Calculated properties

r2SCAN gives WC (I4₁md) an enthalpy of formation of -0.16 eV per atom. When WC (P-6m2) is measured, the formation enthalpy is -40.1 kJ/mol (at 298 K, by combustion calorimetry).
r2SCAN gives Zn₃In₂N₄ (R3̄m) an enthalpy of formation of -0.01 eV per atom.